Simulation summary

Q: What does HSE give for Ga₆PAs₂Sb₃ (P1, no. 1)?
A: The theoretical maximum bandgap in the neighbourhood of the Fermi energy is 0.280 eV and the theoretical ε(lowest unoccupied) − ε(highest occupied) is 0.280 eV.

Q: What does AK13 give for a neutral O monovacancy (v_O) (next to 1 Nb) in NbVO₅ (P4/nmm, no. 129) (supercell size: 28 atoms)?
A: The theoretical maximum bandgap in the neighbourhood of the Fermi energy is 2.183 eV and the theoretical ε(lowest unoccupied) − ε(highest occupied) is 0.000 eV.

Q: What does MN15 give for Cl-site Se (Se_Cl) (1-fold site) in H₄Pb₂CuO₄Cl₂ (P4mm, no. 99) (substituted fraction x = 1/4) (remark: doubtful)?
A: The theoretical maximum bandgap in the neighbourhood of the Fermi energy is 2.686 eV.

Task: estimate the WC result for F substituting for O (2-fold site) in CaGa2As2O7 (R32) (1 in 21).
Answer: theoretical maximum bandgap in the neighbourhood of the Fermi energy 3.098 eV and theoretical ε(lowest unoccupied) − ε(highest occupied) 0.083 eV

Task: estimate the HSE result for MgZn₂O₃ (Amm2, no. 38).
Answer: theoretical maximum bandgap in the neighbourhood of the Fermi energy 2.791 eV and theoretical ε(lowest unoccupied) − ε(highest occupied) 2.791 eV
Experimentally, MgZn2O3 (alloy, P63mc) has a band gap of 3.99 eV (film, optical transmission).

Q: What does MS1 give for a neutral Al-on-Cd antisite (Al_Cd) in sodalite-type Cd₄Al₆O₁₂S (supercell size: 46 atoms)?
A: The theoretical maximum bandgap in the neighbourhood of the Fermi energy is 3.100 eV and the theoretical ε(lowest unoccupied) − ε(highest occupied) is 0.000 eV.

Q: What does HSE give for Pd substituting for Mo in scheelite-type CaMoO4 (I41/a) (1 in 4) (remark: doubtful)?
A: The theoretical maximum bandgap in the neighbourhood of the Fermi energy is 2.247 eV.
Measurements on undoped CaMoO4 (tetragonal scheelite, I41/a) find a band gap of 3.79 eV (powder, UV-vis diffuse reflectance).

Q: What does TM give for Al-site Fe (Fe_Al) in zinc-blende AlSb (substituted fraction x = 1/27) (remark: doubtful)?
A: The theoretical maximum bandgap in the neighbourhood of the Fermi energy is 0.407 eV.
In experiments on undoped AlSb (zincblende, F-43m), the band gap is 1.58 eV (300 K).

Q: What does r²SCAN give for K3OBr (P4/mbm)?
A: The theoretical maximum bandgap in the neighbourhood of the Fermi energy is 1.388 eV and the theoretical ε(lowest unoccupied) − ε(highest occupied) is 1.388 eV.

Task: estimate the r2SCAN+D3(BJ) result for In5Ga3Se4S4 (P1).
Answer: theoretical maximum bandgap in the neighbourhood of the Fermi energy 0.852 eV and theoretical ε(lowest unoccupied) − ε(highest occupied) 0.852 eV

Q: What does HSEsol give for Sb substituting for V in SrVO3 (P21/m) (1 in 6) (remark: doubtful)?
A: The theoretical maximum bandgap in the neighbourhood of the Fermi energy is 1.471 eV.

Q: What does r²SCAN give for Ge-site Sn (Sn_Ge) (site 2 of 2) in Ge₂Si₅ (I-4m2, no. 119) (dopant: Sn, 25%)?
A: The theoretical maximum bandgap in the neighbourhood of the Fermi energy is 0.342 eV and the theoretical ε(lowest unoccupied) − ε(highest occupied) is 0.342 eV.

Q: What does GGA-PBEsol give for a neutral H interstitial in GeSi2 (I41/amd) (30-atom cell)?
A: The theoretical maximum bandgap in the neighbourhood of the Fermi energy is 0.282 eV and the theoretical ε(lowest unoccupied) − ε(highest occupied) is 0.000 eV.

Q: What does HSE give for Ga-site Pb (Pb_Ga) (site 2 of 4) in In₂Ga₄P₅As (P3m1, no. 156) (dopant: Pb, 6.25%) (remark: doubtful: the run may have ended in a false, metastable or unconverged electronic or spin state)?
A: The theoretical maximum bandgap in the neighbourhood of the Fermi energy is 0.406 eV, the theoretical ε(lowest unoccupied) − ε(highest occupied) is 0.000 eV, the cell spin magnetic moment is 0.000 μB and the largest on-site spin moment is 0.000 μB.

Task: estimate the DD-RSH-CAM result for a neutral Ca monovacancy (V_Ca) in CaIn₂O₄ (Cmcm, no. 63) (supercell size: 28 atoms) (remark: doubtful).
Answer: theoretical maximum bandgap in the neighbourhood of the Fermi energy 1.868 eV
Experimentally, undoped CaIn2O4 (Pnma) has a band gap of 3.2 eV (powder, approximate, RuO2-loaded photocatalyst).

Task: estimate the r²SCAN result for Pb-site Ag (Ag_Pb) (site 1 of 2) in Pb₂VO₂F₅ (P-1, no. 2) (substituted fraction x = 1/8).
Answer: theoretical maximum bandgap in the neighbourhood of the Fermi energy 2.096 eV and theoretical ε(lowest unoccupied) − ε(highest occupied) 0.541 eV

Q: What does r2SCAN+rVV10 give for YGaF6 (Fm-3m)?
A: The theoretical maximum bandgap in the neighbourhood of the Fermi energy is 7.532 eV and the theoretical ε(lowest unoccupied) − ε(highest occupied) is 7.532 eV.

Q: What does B3PW91 give for Hg₄Zn₂Se₃Te₃ (Pm, no. 6)?
A: The theoretical maximum bandgap in the neighbourhood of the Fermi energy is 0.201 eV and the theoretical ε(lowest unoccupied) − ε(highest occupied) is 0.201 eV.

Q: What does M11 give for Br-site I (I_Br) in Sr₃AsClBr₂ (P4/mmm, no. 123) (substituted fraction x = 1/8)?
A: The theoretical maximum bandgap in the neighbourhood of the Fermi energy is 6.508 eV and the theoretical ε(lowest unoccupied) − ε(highest occupied) is 6.508 eV.

Task: estimate the DD-r2SCANH result for Al₂SiS (I-42d, no. 122).
Answer: theoretical maximum bandgap in the neighbourhood of the Fermi energy 1.946 eV and theoretical ε(lowest unoccupied) − ε(highest occupied) 1.946 eV

Q: What does LC-ωPBE give for a neutral F interstitial defect (Fᵢ) in CdCoC₂O₆ (R-3, no. 148) (supercell size: 40 atoms) (remark: doubtful)?
A: The theoretical maximum bandgap in the neighbourhood of the Fermi energy is 8.534 eV.

Q: What does HSE give for S substituting for Se in BeZnSe2 (P-4m2) (1 in 16)?
A: The theoretical maximum bandgap in the neighbourhood of the Fermi energy is 3.531 eV and the theoretical ε(lowest unoccupied) − ε(highest occupied) is 3.531 eV.

Q: What does HSE give for PdSe₂ (P2₁/c, no. 14)?
A: The theoretical maximum bandgap in the neighbourhood of the Fermi energy is 1.024 eV and the theoretical ε(lowest unoccupied) − ε(highest occupied) is 1.024 eV.
Experimentally, PdSe2 (layered pentagonal, Pbca) has a band gap of 0.5 eV (optical transmission and reflection).

Q: What does DD-RSH-CAM give for O-site H (H_O) (4-fold site) in InVO₄-V (substituted fraction x = 1/32) (remark: doubtful: the cells may differ in a second way, such as a distortion that only some of them made, so their differences needn't come from the stated change)?
A: The theoretical maximum bandgap in the neighbourhood of the Fermi energy is 4.158 eV and the theoretical ε(lowest unoccupied) − ε(highest occupied) is 4.158 eV.

Task: estimate the HSE result for Ca₂PtO₄ (Pbam, no. 55).
Answer: theoretical maximum bandgap in the neighbourhood of the Fermi energy 2.861 eV and theoretical ε(lowest unoccupied) − ε(highest occupied) 2.861 eV

Q: What does GGA-PBEsol give for a neutral Te-on-Se antisite (Te_Se) in ordered Mg₀.₅Hg₀.₅Se₀.₅Te₀.₅ (Pmm2, no. 25) (supercell size: 32 atoms)?
A: The theoretical maximum bandgap in the neighbourhood of the Fermi energy is 0.477 eV and the theoretical ε(lowest unoccupied) − ε(highest occupied) is 0.477 eV.

Q: What does r2SCAN+rVV10 give for Ir-site Pt (Pt_Ir) in Ir₂S₃ (Pbcn, no. 60) (substituted fraction x = 1/16)?
A: The theoretical maximum bandgap in the neighbourhood of the Fermi energy is 0.783 eV and the theoretical ε(lowest unoccupied) − ε(highest occupied) is 0.000 eV.

Q: What does PBE0 give for Cd-site Zn (Zn_Cd) in Cu₂CdSnS₄ (Pmn2₁, no. 31) (substituted fraction x = 1/4) (remark: doubtful)?
A: The theoretical maximum bandgap in the neighbourhood of the Fermi energy is 1.968 eV.
Measurements on undoped Cu2CdSnS4 (stannite, I-42m) find a band gap of 1.24 eV (300 K, direct, average or recommended value).

Task: estimate the HSE result for La₆UO₁₂ (R-3, no. 148).
Answer: theoretical maximum bandgap in the neighbourhood of the Fermi energy 3.715 eV and theoretical ε(lowest unoccupied) − ε(highest occupied) 3.715 eV

Q: What does HSE give for Pb substituting for In in InSnGaF6 (P3) (16.7% Pb)?
A: The theoretical maximum bandgap in the neighbourhood of the Fermi energy is 3.616 eV and the theoretical ε(lowest unoccupied) − ε(highest occupied) is 0.000 eV.

Q: What does HSE give for Zn-site Cu (Cu_Zn) in ordered Mg₀.₂₅Cd₀.₂₅Zn₀.₅Te (Amm2, no. 38) (substituted fraction x = 1/8)?
A: The theoretical maximum bandgap in the neighbourhood of the Fermi energy is 1.837 eV and the theoretical ε(lowest unoccupied) − ε(highest occupied) is 0.000 eV.

Q: What does vdW-DF give for Ca substituting for Mg in NaMgIrH6 (F-43m) (1 in 4)?
A: The theoretical maximum bandgap in the neighbourhood of the Fermi energy is 3.762 eV and the theoretical ε(lowest unoccupied) − ε(highest occupied) is 3.762 eV.